Calculated properties

Formula  Symmetry  System  Theory  Remark  Result  expt.
LiAlNb2O6  Pmm2  -  DFT (r2SCAN)  -  lattice constant a 2.978 Å; lattice constant b 9.635 Å; lattice constant c 4.019 Å; density 4.546 g/cm³; mean distance to the nearest neighbour 1.848 Å; shortest distance from Li to its first shell of neighbours 2.152 Å  -
Co4MoHf  F-43m  on the lattice of TiMoCo4  DFT-PBEsol  -  density of states within about 0.2 eV of the Fermi level 1.466 states/eV per atom  -
Al3B5N8  Cm  +2% uniaxial strain along [100]  DFT (r2SCAN)  doubtful  hole mass (harmonic mean over directions) 0.770 m_e  -
SnTiSr2O6  I4/m  -  DFT-PBEsol  -  mean electron effective mass 0.63 m_e  -
TiZrPb2O6  Pmm2  -  DFT-PBE  doubtful  hole mass (harmonic mean over directions) 0.574 m_e  -
TlTi3C  Pm-3m  -  DFT-PBEsol  -  formation energy -0.5 eV/atom  -
In12CuAg2Au  Pmm2  -1.6% biaxial strain in the (100) plane  DFT-PBEsol  -  volume 23 Å³/atom  -
K2AuNbO4  P-6m2  -  MACE-MPA-0 (machine-learned potential)  -  formation energy -1.5 eV/atom  -
Mn3Co  P4/mmm  +3% biaxial strain in the (001) plane, other dimensions held  DFT-PBE  doubtful  net magnetic moment 1.5 μB/atom  -
rutile TiO2  P42/mnm  +2% uniaxial strain along [100]  DFT-PBEsol  without LO-TO splitting  highest zone-center phonon frequency 787 cm-1  unstrained TiO2 (rutile, P42/mnm): highest zone-centre phonon 826 cm⁻¹ (Raman)
SrPb3  Pm-3m  -3% biaxial strain in the (001) plane  LAK  -  volume 33 Å³/atom  unstrained SrPb3 (P4/mmm): volume 30.84 Å³/atom (diffraction)
Hf2ZrO6  Immm  at 6 GPa  DFT (r2SCAN)  -  lattice constant a 3.548 Å; lattice constant b 5.018 Å; lattice constant c 10.64 Å; density 9.539 g/cm³; mean distance to the nearest neighbour 2.166 Å; shortest distance from O to its first shell of neighbours 2.163 Å  -
Ge4WPbO8  P2/m  -  DFT-PBE  doubtful: it includes the strain energy of another functional's geometry  formation energy -1.2 eV/atom  -
Al2Li3  R-3m  +3.6% biaxial strain in the (11-20) plane  DFT (r2SCAN)  -  lattice constant a 4.555 Å; density 1.447 g/cm³; mean distance to the nearest neighbour 2.743 Å; shortest distance from Al to its first shell of neighbours 2.705 Å; longest distance from Al to its first shell of neighbours 3.341 Å; strain normal to the (11-20) plane -0.429 %  unstrained Al2Li3 (R-3m): a = 4.482, c = 14.18 Å (powder X-ray diffraction)
hcp Ag  P63/mmc  -  DFT (r2SCAN)  -  volume 17 Å³/atom  volume 17.81 Å³/atom (diffraction)
Zr4Si5P3  Pm  -  DFT (LDA)  -  density 5.072 g/cm³; mean distance to the nearest neighbour 2.533 Å; lattice constant a 6.171 Å; lattice constant b 3.505 Å; lattice constant c 9.059 Å; β of the conventional cell 91.66 °  -
WTiO5  I4mm  -  AM05  -  calculated smallest direct gap 0.676 eV  -
Co4Fe9Mn3  Pmmm  -  MEAM (force field)  -  lowest optical phonon at the zone centre (negative if imaginary) 81.37 cm⁻¹  -
ordered Sc0.5Ga0.5N  R-3m  -0.5% biaxial strain in the (10-10) plane  PET-OMat-S (machine-learned potential)  -  energy relative to the unstrained cell 0.540 meV/atom; mean in-plane stress, positive in tension -1.654 GPa  -
Au4O3S3  C2  +2% biaxial strain in the (001) plane  DFT (LDA)  -  lattice constant a 11.05 Å; lattice constant b 4.586 Å; lattice constant c 8.395 Å; density 9.315 g/cm³; mean distance to the nearest neighbour 2.107 Å; shortest distance from Au to its first shell of neighbours 2.005 Å  -
TiMo  Cmmm  -  DFT (r2SCAN)  -  density of states within about 0.2 eV of the Fermi level 1.125 states/eV per atom; mean Fermi velocity 4.563 10⁵ m/s  -
BaTiO3  I4/m  -1% biaxial strain in the (001) plane  PET-OMat-S (machine-learned potential)  -  energy relative to the unstrained cell 1.035 meV/atom; mean in-plane stress, positive in tension -1.026 GPa  -
ordered W0.25Mo0.75O3  Pm  +1.5% biaxial strain in the (001) plane  rev-vdW-DF2  -  volume 13 Å³/atom  -
Al5Ga2InN8  P-42m  -  DFT (LDA)  -  hole mass (harmonic mean over directions) 0.553 m_e  -